Calculations on Sr₂SnRuO₆ (#87) with DFT-PBEsol yield an a of 5.587 Å and a c-axis lattice parameter of 8.118 Å. Calculations on RbMg₄LuSb₄ (#10) with DFT-PBEsol yield an a of 7.583 Å, a b of 4.651 Å, a c-axis lattice parameter of 8.160 Å, a calculated density of 4.874 g cm⁻³, an average distance from each atom to its closest neighbor of 2.902 Å and a Lu–neighbour distance averaged over the 6 closest atoms of 3.173 Å. With rev-vdW-DF2, we obtain for WMoSe<sub>3</sub>Te (No. 156) an a of 3.359 Å and a c-axis lattice parameter of 26.61 Å. With DFT (LDA), we obtain for GaAlAs<sub>2</sub> (No. 1) an a of 3.962 Å, a b of 6.522 Å and a c-axis lattice parameter of 10.47 Å. Calculations on ZrHfO4 (Pmmn) with DFT (r2SCAN) yield an a of 3.581 Å, a b of 3.582 Å, a c-axis lattice parameter of 10.40 Å, a calculated density of 8.307 g cm⁻³, an average distance from each atom to its closest neighbor of 2.064 Å and a smallest interatomic separation of 2.057 Å. Calculations on SnGeSi<sub>2</sub>O<sub>8</sub> (No. 5) with DFT (r2SCAN) yield an a of 7.113 Å, a b of 7.089 Å and a c-axis lattice parameter of 7.184 Å. With DFT-PBE, we obtain for NaFeAs (No. 129) (remark: doubtful) an a of 3.926 Å and a c-axis lattice parameter of 6.892 Å. As measured, NaFeAs (P4/nmm) has a = 3.949, c = 7.04 Å (tetragonal, powder, diffraction). Calculations on a tin substitutional on boron (Sn<sub>B</sub>) in LiBSiO<sub>4</sub> (No. 82) (1 out of 5) with DFT (r2SCAN) yield an a of 4.459 Å, a c-axis lattice parameter of 7.346 Å, a mean dopant-site bond length (CN = 4) of 2.053 Å and a volume change per atom of 10.95 %. With DFT-PBE, we obtain for dolomite-type BaB<sub>2</sub>TiO<sub>6</sub> an a of 5.072 Å, a c-axis lattice parameter of 16.83 Å, a calculated density of 4.023 g cm⁻³, an average distance from each atom to its closest neighbor of 1.584 Å and a B–neighbour distance averaged over the 3 closest atoms of 1.382 Å. In the lab, it shows a = 5.026, c = 16.397 Å (single crystal, single-crystal X-ray diffraction). Calculations on CoNiSi<sub>4</sub> (No. 2) with DFT-PBEsol yield an a of 3.769 Å, a b of 6.532 Å and a c-axis lattice parameter of 6.536 Å. Calculations on CsKMnH<sub>6</sub> (No. 216) with DFT-PBEsol yield an a of 8.520 Å. Calculations on a tellurium substitutional on chlorine (Te<sub>Cl</sub>) in TlCl (No. 63) (1 out of 12) with DFT (r2SCAN) yield an a of 4.282 Å, a b of 12.30 Å, a c-axis lattice parameter of 4.747 Å, a mean dopant-site bond length (CN = 5) of 3.283 Å and a volume change per atom of 2.092 %. With DFT-PBEsol, we obtain for Ge substituting for N (site 3 of 3) in Sc4AlN5 (Immm) (10% Ge) an a of 3.288 Å, a b of 4.408 Å, a c-axis lattice parameter of 16.46 Å, a mean dopant-site bond length (CN = 6) of 2.560 Å and a volume change per atom of 11.78 %. Calculations on Ta<sub>3</sub>TiC<sub>4</sub> (No. 221) with DFT (r2SCAN) yield an a of 4.432 Å. With DFT-PBE, we obtain for BaHfFe2Si2 (P4mm) an a of 3.953 Å and a c-axis lattice parameter of 7.848 Å. Calculations on C15 HfMo<sub>2</sub> with DFT-PBEsol yield an a of 7.495 Å. As measured, HfMo2 (Fd-3m) has a = 7.562 Å (MgCu2 type).